At the PET-OMat-S (machine-learned potential) level, trigonal Zn5MnO6 (P3m1) (+3% uniaxial strain along [11-20]) shows a volume of 12.8 Å³ per atom. At the PET-OMAD-S (machine-learned potential) level, trigonal silicon dicarbide (P-3m1) (+1% biaxial strain in the (0001) plane) shows a volume of 9.2 Å³ per atom. According to PBEsol, tetragonal ordered Ba0.5Sr0.5MoO3 (P4/mmm) (-1% biaxial strain in the (110) plane) has a volume of 12.5 Å³ per atom. At the PBEsol level, cesium silver indium chloride double perovskite (+1% uniaxial strain along [111]) shows an energy relative to the unstrained cell of 0.230 meV/atom and a uniaxial stress, positive in tension of 0.301 GPa. According to PBE, rutile germanium dioxide (+0.5% biaxial strain in the (001) plane) has a mean electron effective mass of 0.23 electron masses. At the MACE-MPA-0 (machine-learned potential) level, triclinic TiCoLi2O4 (P1) (P1 order) (remark: not the ground state) shows a shear modulus (Hill average) of 59.28 GPa, a Young's modulus (Hill average) of 151.1 GPa, a highest zone-centre vibration of the computed cell of 651.6 cm⁻¹ and an energy relative to the C2/m order of 4.065 meV/atom. At the rSCAN level, hexagonal VTa6SiC4 (P-6m2) shows a computed band gap of 0.00 eV. According to PBEsol, hexagonal GeTiO4 (P63) (remark: doubtful) has a mean electron effective mass of 3.38 electron masses. At the PBE level, cubic NiVSi (F-43m) (remark: doubtful: it includes the strain energy of another functional's geometry) shows a formation energy of -0.28 eV per atom. According to HSE06@PBE, MgSn5O6 (Pm) (at 7.5 GPa) has a computed band gap of 0.80 eV. According to SevenNet-l3i5 (machine-learned potential), orthorhombic tin monosulfide (Pnma) (+2% uniaxial strain along [001]) has an energy relative to the unstrained cell of 0.459 meV/atom and a uniaxial stress, positive in tension of 0.285 GPa. At the r2SCAN level, PtAu (P-6m2) (+0.75% biaxial strain in the (0001) plane) shows a mean Fermi velocity of 7.726 10⁵ m/s, an energy relative to the unstrained cell of 1.596 meV/atom and a mean in-plane stress, positive in tension of 2.300 GPa. According to PBEsol, orthorhombic Mn2AlAuO6 (Pmm2) (at 5 GPa) has a volume of 10.4 Å³ per atom. At the PBE level, Ba2ZrTiO6 (P4/mmm) (-0.8% biaxial strain in the (110) plane) shows a computed band gap of 2.17 eV. Experimentally, unstrained Ba2ZrTiO6 (alloy, Pm-3m) has a band gap of 3.3 eV (diffuse reflectance). At the PBEsol level, tetragonal ordered In0.2Ga0.8Sb (I-4) shows a density of 5.601 g/cm³, a mean distance to the nearest neighbour of 2.667 Å, a lattice constant a of 9.793 Å, a lattice constant c of 6.198 Å and a mean distance from the Sb site to its 4 nearest neighbours of 2.684 Å. According to LDA, hexagonal Ni2Pd (P63/mmc) (at 7.5 GPa) has a net magnetic moment of 0.42 μB per atom.